MgSiN2 (R-3m) by DFT-PBE -> atomic volume 8.6 A^3/atom
indium vanadium selenide (InVSe4) (Pmn2_1), 2D form, layer count 2 by PBE+D3(BJ) -> cleaving energy 0.58 J m⁻²
ordered Sn0.25Si0.75 (P2_1/m) by DFT-PBEsol -> density of states N(E) averaged over approximately E_F ± 0.4 eV 0.199 states/eV per atom
Rh-Co compound RhCo (R-3m), (11-20)-oriented surface, d_slab = 7.8 Å by optB86b-vdW -> density of states N(E) averaged over approximately E_F ± 0.2 eV 1.560 states/eV per atom, spin polarisation in the vicinity of the Fermi level -18.88 %, largest local spin magnetic moment μ_spin 1.872 μB
tetrataenite (NiFe), (110)-oriented surface, d_slab = 8.7 Å by DFT-PBEsol -> mean nearest-neighbour distance 2.438 angstrom, film thickness (nucleus to nucleus) 6.960 angstrom, shortest interatomic distance 2.422 angstrom
Ga3P2Sb (P3m1), As-for-P substitution (site 4 of 4), 1/12 substitution by WC (remark: doubtful) -> theoretical occupied-unoccupied gap 0.000 eV
mercury sulfide (HgS), (110)-oriented slab, ~12 Å thick, outermost S replaced by Te by DFT (LDA) -> WF 4.86 eV
pyrite-type RuS2, (001)-oriented surface, d_slab = 8.4 Å by DFT-HSE06 -> theoretical lowest direct band-gap energy E_dir 1.962 eV [lab value: bulk RuS2 (Pa-3): smallest direct gap 1.85 eV]
tin silicide (SnSi5) (Fmm2) by DFT-HSE06 -> theoretical largest energy gap near the Fermi level 0.687 eV, theoretical occupied-unoccupied gap 0.687 eV
CsGeI3 (R3m), neutral Cs vacancy, 45-atom cell by DFT-PBEsol -> theoretical largest energy gap near the Fermi level 0.674 eV, theoretical occupied-unoccupied gap 0.000 eV [lab value: undoped CsGeI3 (R3m): band gap 1.6 eV]
Ag2NiSn (P4/nmm), (100) surface, 4.2 Å film by WC -> density of states N(E) averaged over approximately E_F ± 0.2 eV 0.573 states/eV per atom
ZnSnSi2O7 (C2), Sb-for-Si substitution, 1/6 substitution by PBE+D3 -> largest local spin magnetic moment μ_spin 0.496 μB
BaMgF2Cl2 (Cm) by HSE06@PBE -> theoretical largest energy gap near the Fermi level 6.621 eV, theoretical occupied-unoccupied gap 6.621 eV
scandium indium aluminum oxide (ScInAl2O6) (R3) by revPBE (remark: doubtful) -> orientationally averaged effective hole mass (harmonic average) 4.709 mₑ
A7 Sb, (0001)-oriented surface, d_slab = 18.4 Å by DFT-r2SCAN -> surface energy σ 0.16 J m⁻²
ZnSiO3 (Cm) by HSE06@PBE -> theoretical largest energy gap near the Fermi level 2.979 eV, theoretical occupied-unoccupied gap 2.979 eV
yttrium scandium indium nitride (YSc2In2N5) (R3m), neutral antisite Sc on the In sublattice (site 1 of 2), 30-site supercell by DFT-r2SCAN -> theoretical largest energy gap near the Fermi level 1.219 eV, theoretical occupied-unoccupied gap 1.219 eV
Sn2SiGe5 (Ima2) by PET-OMat-S (machine-learned potential) -> mixing energy relative to Sn3Ge5 and Si3Ge5 in the Amm2 structure 27.82 meV atom⁻¹
Tl3AsSe2S (Cm), (010) surface, 4.8 Å film by DFT-r2SCAN -> ionization potential 4.69 eV
ordered W0.5Mo0.5N (P-3m1), (10-10)-oriented surface, d_slab = 9.8 Å by DFT (LDA) -> density of states N(E) averaged over approximately E_F ± 0.2 eV 0.456 states/eV per atom
indium gallium aluminum arsenide (InGaAlAs3) (P6_3mc), (10-10)-oriented surface, d_slab = 7.1 Å by DFT (LDA) -> ionization potential 5.00 eV
PbGeSSe (Pmn21), (100) surface, 8.0 Å film by DFT-PBEsol -> electron affinity (EA) 3.81 eV
GeCu2O4 (Fddd), Al-for-Ge substitution, 1/4 substitution by PBE+D3 (remark: doubtful: it includes the strain energy of another functional's geometry) -> substitution energy -2.88 eV
ordered Hf0.5Ti0.5SeTe (Pm) by r2SCAN+D3(BJ) -> average layer-to-layer distance 6.444 angstrom
calcium mercury antimonide (CaHgSb) (P-62m), (10-10)-oriented surface, d_slab = 20.7 Å by DFT-PBEsol -> mean nearest-neighbour distance 3.032 angstrom, film thickness (nucleus to nucleus) 18.68 angstrom, shortest interatomic distance 2.876 angstrom
indium telluride (InTe) (I4/mcm), Se-for-Te substitution, 1/16 substitution by PET-OMat-S (machine-learned potential) -> substitution energy -0.25 eV
Si2GeO6 (C2), Al-for-Ge substitution, 1/4 substitution by PBE+D3 -> total spin moment m_s of the cell 0.999 μB, largest local spin magnetic moment μ_spin 0.152 μB
ordered PbS0.8Se0.2 (I4/mmm), (100)-oriented surface, d_slab = 8.3 Å by RPBE -> electron affinity (EA) 3.18 eV
SnGeSi4 (Imm2), (100)-oriented surface, H-terminated 8.1 Å slab by DFT-PBEsol -> electron affinity (EA) 3.59 eV
CdZn4Se3Te2 (R3m) by DFT-PBEsol -> heat of formation -0.50 eV atom⁻¹
scheelite-type NaO4I, (001)-oriented surface, d_slab = 8.5 Å by DFT-r2SCAN -> mean nearest-neighbour distance 1.889 angstrom, film thickness (nucleus to nucleus) 7.931 angstrom, shortest interatomic distance 1.769 angstrom
Ni-Cu compound Ni2Cu3 (Immm), (001)-oriented surface, d_slab = 12.4 Å by revPBE (remark: doubtful: it includes the strain energy of another functional's geometry) -> surface energy σ 1.46 J m⁻²